Calculated properties

Formula; Symmetry; Case; Method; Remark; Result; measured
Ti5Sn3; P63/mcm; -; GGA-PBEsol; -; V/N 18.5 Å³ per atom; volume = 19.13 Å³/atom (diffraction)
MoSn₂; Fddd; -; HSE; -; V/N 20.5 Å³ per atom; -
C₁₀H₁₂N₄O₅S; P1; -; PBEsol+D3; doubtful; effective mass of electrons 8.97 m_0; -
Mn₃CuAl₄; Pmmm; -; PET-OMat-S (machine-learned potential); -; formation energy per atom -0.25 eV/atom; -
BeCd₃S₂Se₂; R3m; -; GGA-PBEsol; -; directional harmonic mean hole mass ⟨1/mh*⟩⁻¹ 0.274 m_0; -
LaNiPtSn₂; P4/nmm; -; vdW-DF; -; density of states within about 0.2 eV of the Fermi energy 0.583 states/eV per atom; -
wurtzite cadmium(II) oxide; -; -; GGA-PBEsol; without LO-TO splitting; highest Γ-point phonon frequency 432 cm^-1; CdO (rocksalt, Fm-3m): highest zone-centre phonon = 262 cm⁻¹ (infrared measurements)
TlScO₂; Ima2; -; GGA-PBEsol; -; effective mass of electrons 0.54 m_0; -
TaW4Cr4; I4/mmm; at 6 GPa; r²SCAN; -; (V − V0)/V0 -2.021 %; -
ZnPbHg₆S₈; Pm; -; M05; -; calculated bandgap energy 1.88 eV; -
Fe₄Ir₂GaGe; P4̄m2; -; MVS; -; "density of states within about 0.2 eV of the Fermi energy 0.622 states/eV per atom; spin polarisation near the Fermi level -44.22 %; largest atomic spin magnetic moment 3.058 μ_B"; -
BaCF; C2/m; +1.5% [100]/[010] shear strain; HSE06+BSE; -; "electron–hole binding energy of the lowest direct excitonic state 1.317 eV; refractive index at 589 nm including excitonic effects 1.829"; -
RaAg₂SiS₄; I222; -; HSE; -; V/N 24.0 Å³ per atom; -
MnBi₂FeO₆; R3̄; -; MACE-MPA-0 (machine-learned potential); -; "C44 43.96 GPa; Voigt-Reuss-Hill Poisson ratio ν_VRH 0.310; polycrystalline longitudinal elastic wave velocity vl 4.485 km/s; isotropic aggregate VS 2.352 km/s; θD^el 336.8 K"; -
Ni₂CuAl; P4/mmm; -; EAM (force field); doubtful: it relaxed to a cell whose proportions differ from the given one's by over 8%; K0 65 GPa; -
Sr2Cu2BiSb; P-4m2; -; BEEF-vdW; -; density of states within about 0.4 eV of the Fermi energy 0.073 states/eV per atom; -